PET-OMat-S (machine-learned potential) run on SbFeO₃ (R3m, No. 160) finished: volume = 13.8 Å³/atom
revPBE run on Rb₃La₂P₃ (R-3m, No. 166) finished: volume = 48.0 Å³/atom
DFT (PBEsol) run on InAlAsSb (R3m) finished: volume = 28.5 Å³/atom
DFT (PBEsol) run on PdNi₃In₂ (P-6m2, No. 187), -0.5% (0001) biaxial strain finished: volume = 15.7 Å³/atom
r2SCAN+rVV10 run on 2H-tungsten diselenide (P6₃/mmc, No. 194), -1.2% (0001) biaxial strain finished: volume = 20.3 Å³/atom; vs measured: unstrained WSe2 (P63/mmc): volume 20.26 Å³/atom (diffraction)
DFT (PBEsol) run on SnSi₂O₆ (C222, No. 21), under 2 GPa finished: volume = 15.8 Å³/atom
MACE-MPA-0 (machine-learned potential) run on MnFe₃Pt₂Pd₂ (Pmmm, No. 47) finished: volume = 14.1 Å³/atom
SevenNet-l3i5 (machine-learned potential) run on CoPtNi₂Al₄ (I4/mmm, No. 139), -1.5% (001) biaxial strain finished: volume = 12.7 Å³/atom
DFT (PBEsol) run on GeSiO₄ (Pmn2₁, No. 31) finished: volume = 8.6 Å³/atom
EDIP (force field) run on 4H-SiC (P63mc), +1% uniaxial strain along [0001] finished: volume = 10.4 Å³/atom; vs measured: unstrained SiC (R3m): volume 10.35 Å³/atom (diffraction)
SevenNet-l3i5 (machine-learned potential) run on Ba₃Zr₂SnO₉ (P4/mmm, No. 123), under 4 GPa finished: volume = 14.8 Å³/atom
DFT (PBEsol) run on Na2MgPb (P63/mmc) finished: volume = 28.3 Å³/atom; vs measured: volume 28.75 Å³/atom (293 K, diffraction)